Compound & Space group & System & Functional & Remark & Result & expt. \\
\hline
scheelite-type BaWO4 & I41/a & - & BEEF-vdW & - & formation energy from the elements -2.7 eV per atom & formation enthalpy -1703 kJ/mol (298 K) \\
KEuGeS4 & P21 & - & HSEsol & the highest polar mode's & ω$_{TO}$(Γ) 430 1/cm & - \\
KY(TeO3)2 & Pnma & - & r2SCAN+D3 & - & mean atomic volume 17 Å³/atom & volume 17.39 Å³/atom (298 K, diffraction) \\
zincospiroffite (Zn$_2$Te$_3$O$_8$) & - & - & r2SCAN0 & - & static k value 15 & static permittivity 16.2 (polycrystal, microwave measurement) \\
α-tin & Fd$\bar{3}$m, No. 227 & - & HSEsol & - & elastic stiffness coefficient c$_{33}$ 74.5 GPa; elastic stiffness coefficient c$_{44}$ 35.6 GPa; elastic stiffness coefficient c$_{66}$ 35.6 GPa & C44 36.2 GPa (inelastic neutron scattering) \\
sodium beta-alumina (NaAl$_{11}$O$_{17}$) & - & - & revPBE+D3 & - & a-axis length 5.619 Å; c-axis lattice parameter 22.637 Å & a = 5.58, c = 22.45 Å (β-alumina) \\
CsCl-type HfCo & - & - & RPBE & - & formation energy from the elements -0.4 eV per atom & formation enthalpy -95 kJ/mol (experimental value quoted from Guo and Kleppa) \\
potassium lutetium tungstate & C2/c, No. 15 & - & HSE06+D3 & - & a-axis length 10.540 Å; unit cell dimension b 10.195 Å; c-axis lattice parameter 7.417 Å; lattice parameter β 130.75 deg & a = 10.576, b = 10.214, c = 7.487 Å (single crystal, single-crystal X-ray diffraction, on the paper's own axes) \\
defect chalcopyrite zinc indium telluride & - & - & PBE & - & formation energy from the elements -0.4 eV per atom & - \\
Mn5Si3O12 & Ia-3d & - & r2SCAN+D3 & D3 may have made this false & net magnetic moment μ 0.0 Bohr magnetons per atom & - \\
ilmenite nickel(II) titanate & - & - & r2SCAN0 & - & Ni spin moment 1.74 Bohr magnetons & ordered moment 2.3 μB (for Ni, neutron diffraction) \\
rutile-type cobalt fluoride & - & - & PBE & - & bulk modulus 102 GPa & bulk modulus 104 GPa (at room temperature, by x-ray diffraction under pressure) \\
Rb$_2$Zn$_3$(SeO$_3$)$_4$ & P2$_1$/c, No. 14 & - & BLYP & - & a-axis length 14.563 Å; unit cell dimension b 7.471 Å; c-axis lattice parameter 15.506 Å; lattice parameter β 94.94 deg & - \\
c-zirconium(IV) nitride & I$\bar{4}$3d, No. 220 & - & RPBE & - & a-axis length 6.836 Å & a = 6.74 Å (cubic (c-Zr3N4)) \\
α-molybdenum(VI) oxide & - & geometry optimized at the r²SCAN+rVV10 level & B3LYP & it relaxed far from the starting structure & calculated minimum vertical gap between the valence and conduction bands 4.56 eV & MoO3 (orthorhombic alpha-MoO3, Pnma): smallest direct gap 3.2 eV (nanostructure, diffuse reflectance spectroscopy) \\
CdSiP2 & I-42d & - & LAK & - & elastic stiffness coefficient c$_{33}$ 109 GPa; elastic stiffness coefficient c$_{44}$ 59.5 GPa; elastic stiffness coefficient c$_{66}$ 54.8 GPa & - \\